DFT results

1. orthorhombic Sr$_3$GeO (space group Pnma, orthorhombic): DFT (r2SCAN) elastic shear modulus 36 GPa, tensile modulus 86 GPa
2. cubic K$_6$Mg$_3$As$_4$S$_{16}$ (space group I-43d, cubic), (110) face: DFT (r2SCAN) specific surface energy 0.39 J/m2
3. LaCuO2 (space group P63/mmc): r2SCAN, at 300 K with vibrations V(300 K) from r2SCAN with phonon contributions 18.19 Å^3/atom; vs experimental value: LaCuO2 (R-3m): volume = 18.10 Å³/atom (diffraction)
4. Nb2CoB2 (space group P4/mbm), (100) surface: DFT (r2SCAN) specific surface energy 3.26 J/m2
5. orthorhombic Fe$_2$SiO$_4$ (ferrous orthosilicate) (space group Pnma, orthorhombic): Boltzmann equation in r2SCAN+U wave-like tunneling fraction of the lattice thermal conductivity at room temperature from the Boltzmann transport equation with r2SCAN+U 14.00 %, mean relative phonon linewidth at room temperature (BTE, r2SCAN+U) 3.20 %
6. Zn2AsN3 (space group Cmc21), temperature: 300: Boltzmann equation in r2SCAN Tr(κ$_L$)/3 (r2SCAN, T = 300 K) 38.0 W m-1 K-1, lattice contribution to the thermal conductivity along the least conducting axis at room temperature, calculated by solving the BTE with the r²SCAN functional 36.77 W m-1 K-1, max-to-min anisotropy ratio of the phonon thermal conductivity at room temperature from r²SCAN BTE calculations 1.09, ⟨Γ/ω⟩ (phonon BTE, r2SCAN, 300 K) 1.02 %, proportion of κ$_L$ due to wave-like phonon tunnelling at room temperature (Boltzmann equation, r2SCAN) 0.56 %
7. orthorhombic Tb$_3$HfS$_6$ (space group Pnnm, orthorhombic): r2SCAN+rVV10 majority-minus-minority spin polarisation of the current 0.00 %, Fermi velocity (RMS average) 4.05 10⁵ m/s, smallest principal value of the plasma frequency tensor 0.82 eV, ρλ 61.5 10⁻¹⁶ Ω m², resistivity–mean free path product along the most favorable axis 24.5 10⁻¹⁶ Ω m², resistivity times electron mean free path along the axis where the product is largest 256.6 10⁻¹⁶ Ω m²
8. orthorhombic CsTlP$_2$S$_6$ (space group Imm2, orthorhombic), (011) face: DFT (r2SCAN) specific surface energy 0.10 J/m2
9. GeNb9O9Br20F (space group Cm): DFT (r2SCAN) calculated minimum direct energy gap 1.25 eV
10. NaTlCl2 (space group R-3m): hybrid DFT (HSE06) calculated minimum direct energy gap 4.57 eV
11. Na2LaO2 (space group P-3m1): r2SCAN+rVV10 V/N 20.3 Å^3/atom
12. NbMoSi (space group Fmmm), spin-orbit: if heavy: linear response in r2SCAN λ$_{ep}$ (r2SCAN, with any SOC correction) 0.75
13. L21 Ru$_2$TiGe: DFT (r2SCAN) D$_{calc}$ 9.73 g/cm3, formation energy ΔE$_{cp}$ relative to the most competing phases -208 meV per atom, E$_{coh}$ 6.05 eV/atom
14. WC-type zirconium monotelluride: Boltzmann transport with scattering in proportion to the density of states (r2SCAN's bands fitted to HSE06's, with spin-orbit coupling) S (undoped, T = 600 K, τ⁻¹ ∝ DOS) 64 μV K⁻¹, n-type Seebeck coefficient S (n = 10²⁰ cm⁻³, T = 600 K, scattering rate ∝ DOS) 74 μV K⁻¹, thermopower at p = 10²⁰ cm⁻³ and T = 600 K with a scattering rate proportional to the density of states 50 μV K⁻¹
15. orthorhombic Ba$_4$Bi$_2$S (space group Pbam, orthorhombic): r2SCAN+rVV10 incompressibility 28 GPa
16. monoclinic La$_2$FeInO$_6$ (space group C2/m, monoclinic): a symmetry test for polarity (on r2SCAN+U's structure) intrinsic ferroelectric switching field E$_{sw}$ 0 MV/cm
17. triclinic PbLaSn$_2$GeP$_3$S$_{12}$ (space group P1, triclinic): SCAN formation enthalpy -0.69 eV/atom
18. tetragonal Cu$_4$Al$_4$Si$_7$P$_{12}$Se$_4$ (space group P-4, tetragonal): hybrid DFT (HSE06) formation enthalpy -0.46 eV/atom
19. tetragonal CaAg$_4$Al$_8$Si (space group P4mm, tetragonal), (115) face: DFT (r2SCAN) specific surface energy 1.11 J/m2
20. cubic Li$_2$MgAg (space group Fm-3m, cubic), (110) face: DFT (r2SCAN) workfunction 3.42 eV
21. rhombohedral BTO: r2SCANh (remark: without LO-TO splitting) maximum zone-center phonon frequency (no LO-TO splitting) 552 1/cm; vs experimental value: highest zone-centre phonon = 522 cm⁻¹ (single crystal, Raman scattering)
22. Ta3Ru (space group P4/mmm), spin-orbit: if heavy: the bands' velocities (r2SCAN, with PBEsol's spin-orbit correction) unscreened plasma frequency (r2SCAN, spin-orbit corrected where applicable) 5.18 eV
23. MnPt3O8 (space group R-3m): hybrid DFT (HSE06) magnetic moment 0.00 Bohr magnetons per atom
24. orthorhombic Sr$_2$CeO$_4$ (distrontium cerate) (space group Pbca, orthorhombic): DFT (r2SCAN) formation enthalpy -3.28 eV/atom
25. rhombohedral Ba$_3$Lu$_2$In$_2$O$_9$ (space group R3, rhombohedral), temperature: 300: hybrid DFT (HSE06) c-axis lattice thermal conductivity at room temperature from the Boltzmann transport equation with HSE06 1.66 W m-1 K-1
26. orthorhombic MgCdSb$_4$ (space group F222, orthorhombic), temperature: 300: Boltzmann equation in r2SCAN+rVV10 isotropic average of the lattice thermal conductivity tensor at room temperature (Boltzmann transport, r2SCAN meta-GGA) 2.33 W m-1 K-1, lattice contribution to the thermal conductivity along the least conducting axis at room temperature, calculated by solving the BTE with the r²SCAN functional 1.66 W m-1 K-1, max-to-min anisotropy ratio of the phonon thermal conductivity at room temperature from r²SCAN BTE calculations 1.76, ⟨Γ/ω⟩ (phonon BTE, r2SCAN, 300 K) 1.55 %, proportion of κ$_L$ due to wave-like phonon tunnelling at room temperature (Boltzmann equation, r2SCAN) 2.34 %
27. rhombohedral SrAgAl$_4$Si$_2$ (space group R-3m, rhombohedral), (10-14) face: DFT (r2SCAN) workfunction 3.84 eV
28. trigonal GaAl$_4$As$_5$ (space group P3m1, trigonal), temperature: 300: r2SCAN+rVV10 max. principal κ$_L$ (300 K, BTE, r2SCAN) 53.97 W m-1 K-1, average LTC at room temperature excluding isotope scattering, from r2SCAN Boltzmann transport calculations 46.19 W m-1 K-1, τ$_{4ph}$⁻¹/τ$_{tot}$⁻¹ for heat-carrying modes (r2SCAN-BTE, T = 300 K) 12.1 %, phonon mean free path at which the normalized cumulative κ$_L$ reaches 0.5 (BTE with r2SCAN, T = 300 K) 193.2 nm, a-axis lattice thermal conductivity at room temperature (r2SCAN, phonon BTE) 53.97 W m-1 K-1, r2SCAN lattice thermal conductivity κ$_L$ in the b direction at room temperature from the phonon Boltzmann equation 53.97 W m-1 K-1
29. LiSiC2 (space group I41/amd): DFT (r2SCAN) D$_{calc}$ 1.52 g/cm3, formation energy ΔE$_{cp}$ relative to the most competing phases 731 meV per atom, E$_{coh}$ 4.83 eV/atom
30. cubic K$_4$CdGa$_{12}$Sb$_6$P$_4$ (space group I-43m, cubic): DFT (r2SCAN) incompressibility 53 GPa
31. orthorhombic Cu$_3$ScO$_6$ (space group Cmmm, orthorhombic): r2SCAN+U with the gap of HSE06, with independent particles film extinction coefficient at 248 nm 1.65, optical constant n of the film at a wavelength of 248 nm 1.28
32. ZnSc8Ti9N18 (space group R3m): DFT (r2SCAN) formation enthalpy -1.95 eV/atom